According to PBEsol, Cu2S [P43212] has a cell volume per atom of 14 A^3/atom. Experiment gives it a volume of 15.02 Å³/atom (diffraction). At the r2SCAN-L level, SrPdIrGe<sub>2</sub> [I-4m2] shows a cell volume per atom of 20 A^3/atom. At the r²SCAN level, FeZn2 [Cmcm] shows a cell volume per atom of 13 A^3/atom. According to r²SCAN, Ba<sub>2</sub>LuO<sub>3</sub>F [P4/nmm] has a cell volume per atom of 18 A^3/atom. At the HSE06 level, LuSc<sub>3</sub>S<sub>4</sub>F<sub>4</sub> [I4mm] ((110) plane strained biaxially by +1.5%) shows a cell volume per atom of 14 A^3/atom. At the HSEsol level, V<sub>2</sub>TaIr [P4<sub>2</sub>/mmc] shows a cell volume per atom of 14 A^3/atom. At the HISS+SOC level, HfTaIn<sub>4</sub> [P4/mmm] ((001) plane strained biaxially by +1%) shows a cell volume per atom of 22 A^3/atom. According to PBEsol, PtAu<sub>4</sub> [I4/m] ((100) plane strained biaxially by +0.75%) has a cell volume per atom of 17 A^3/atom.